Calculations on bismuth orthoborate (BiBO₃) in P6₃22 with r²SCAN+rVV10 yield a volumetric mass density of 6.85 g/cm^3, a formation energy ΔE_cp relative to the most competing phases of 47 meV atom⁻¹ and a cohesion energy of 5.48 eV atom⁻¹.

With r²SCAN, we obtain for fcc quicksilver a formation energy per atom of 0.0 eV atom⁻¹.

Calculations on O₈S₂Th in I-4m2 with r²SCAN yield a rigidity modulus of 28 GPa and a Young's modulus (Y) of 77 GPa.

Calculations on RbKTe2 in P-62m with r²SCAN+rVV10 yield a volumetric mass density of 3.55 g/cm^3 and a cohesion energy of 2.69 eV atom⁻¹.

With GGA-PBE, we obtain for PbTiZr₂ in P4₂/mmc a maximum local magnetic moment of 0.25 μB, a volume magnetization μ_0M of 0.07 T, an absolute value of the spin polarization at E_F of 9 % and an energy of the lowest non-ferromagnetic order relative to the ferromagnetic state of 1 meV per magnetic atom.

Calculations on Cl₆CoK₂V in R-3 with r²SCAN+U yield a maximum local magnetic moment of 2.69 μB, a volume magnetization μ_0M of 0.29 T and an energy of the lowest non-ferromagnetic order relative to the ferromagnetic state of 2 meV per magnetic atom.

Calculations on ScPt2Cu in Fm-3m with r²SCAN yield a volume of 15 Å³ per atom.

With GGA-PBE, we obtain for CoFeLu in Imma a maximum local magnetic moment of 2.22 μB, a volume magnetization μ_0M of 0.75 T, an absolute value of the spin polarization at E_F of 53 % and an energy of the lowest non-ferromagnetic order relative to the ferromagnetic state of 62 meV per magnetic atom.

Calculations on ZnCo3Fe8O16 in P1 with r²SCAN+U yield a volume of 11 Å³ per atom.

Calculations on AgBiCdO₄ in P2/m (ISPIN = 1) with r²SCAN+rVV10 yield a bulk modulus of 77 GPa.

With r²SCAN+rVV10, we obtain for Br₂Ca₃Fe₂O₅ in Imm2 a formation energy per atom of -2.4 eV atom⁻¹.

Calculations on antimony(V) fluoride (SbF₅) in P2₁ with r²SCAN+U yield a calculated band gap of 4.9 eV.

Calculations on nickel(III) chloride (NiCl₃) in P-1 with r²SCAN+rVV10 yield a volume of 21 Å³ per atom.

With r²SCAN, we obtain for Cu₃FeO₄ in Ibam a maximum local magnetic moment of 3.86 μB, a volume magnetization μ_0M of 0.00 T and an energy of the lowest non-ferromagnetic order relative to the ferromagnetic state of -44 meV per magnetic atom.

Calculations on sodium metabismuthate (NaBiO₃) in Pnna with r²SCAN yield a net spin moment of 0.0 μB per atom.

With GGA-PBE, we obtain for CaCs₂Te₂ in Cmc2₁ a formation energy per atom of -1.2 eV atom⁻¹.

Calculations on BaHgSn in P63mc with r²SCAN+rVV10 yield a volume of 33 Å³ per atom. In experiments on BaHgSn (P63/mmc), the volume is 33.17 Å³/atom (diffraction).

Calculations on F₃KPd in Pnma with GGA-PBE yield a volumetric mass density of 4.23 g/cm^3, a formation energy ΔE_cp relative to the most competing phases of 50 meV atom⁻¹ and a cohesion energy of 3.47 eV atom⁻¹. In experiments on it, the density is 4.4 g/cm³ (orthorhombic, GdFeO3 type, calculated from X-ray cell).

With r²SCAN+rVV10, we obtain for ordered Hg₀.₅Cd₀.₅Se in Pna2₁ (remark: the crystal is unstable) an exothermicity of the O₂ uptake reaction of 2.99 eV per molecule.

Calculations on BFN₂Sr₂ in P4/nmm with r²SCAN yield a volume of 16 Å³ per atom. In experiments on BFN2Sr2 (Pnma), the volume is 16.40 Å³/atom (diffraction).

Calculations on Au₂CsLiTe₂ in Cccm with r²SCAN yield a volume of 33 Å³ per atom.

Calculations on KSiBO4 in P63 with GGA-PBE yield a formation energy per atom of -2.5 eV atom⁻¹.

With r²SCAN, we obtain for CsF₅Ti in C2/m a volumetric mass density of 3.78 g/cm^3 and a cohesion energy of 4.96 eV atom⁻¹.

Calculations on rubidium hydroxide (RbOH) in P2₁/c with GGA-PBE yield a net spin moment of 0.0 μB per atom.

With GGA-PBE, we obtain for Sc3GeB in Pm-3m a formation energy per atom of -0.5 eV atom⁻¹.

With GGA-PBE, we obtain for potassium trifluoroberyllate (KBeF₃) in P2₁2₁2₁ a net spin moment of 0.0 μB per atom.

With r²SCAN, we obtain for Bi₂BrIO₂ in P4mm an ε_∞ (r2SCAN) of 6.50.

Calculations on Ba2LuBiO6 in Fm-3m with r²SCAN yield a volume of 16 Å³ per atom.

Calculations on Be₅Pt in P6₃mc with r²SCAN yield a net spin moment of 0.0 μB per atom.

Calculations on Br₆Fe₂Li in Pnnm with r²SCAN+U+rVV10 yield a net spin moment of 0.1 μB per atom.

With r²SCAN+U+rVV10, we obtain for F₆MnNi₂ in P4₂/mnm a net spin moment of 0.0 μB per atom.

Calculations on AsLu₂O₂ in I4/mmm (ISPIN = 1) with r²SCAN yield a formation energy per atom of -2.9 eV atom⁻¹.